Calculated properties

crystal  symmetry  case  theory  result  expt.
tetragonal Ag3Mg  I4/mmm  (100)-oriented surface, 8.2 Å thick  DFT (PBEsol)  surface energy 1.11 J/m²  -
Ge  -  (111)-oriented surface, 13.3 Å slab, dangling bonds saturated with H  DFT (PBE)  electron affinity 4.19 eV  -
hexagonal CaKCO3F  P-6m2  Va(Ca)⁰ center, 28-atom supercell  DFT (PBE)  computed widest gap near the Fermi level 5.062 eV; computed gap between filled and empty levels 0.244 eV  -
BCT-ZnO  -  -  DFT (PBEsol)  computed band gap 0.69 eV  ZnO (P63mc): band gap 3.2 eV (300 K)
YInH6O6  P-6  -  DFT (PBEsol)  static dielectric constant 13.5  -
tetragonal SnTiSr2O6  I4/m  Va(O)⁰ center (4-fold site), relative to the pure elements, supercell of 30 atoms  MACE-MPA-0 (machine-learned potential)  formation energy 4.03 eV  -
trigonal Te  -  (10-11)-oriented surface, 5.3 Å thick  TPSS  work function 5.08 eV  Te (P3121): work function 4.7 eV (contact potential)
rutile GeO2  -  (100)-oriented surface, 4.5 Å thick  HSE06 hybrid DFT  computed smallest direct gap 4.305 eV  bulk GeO2 (rutile, P42/mnm): band gap 4.68 eV (10 K, optical absorption)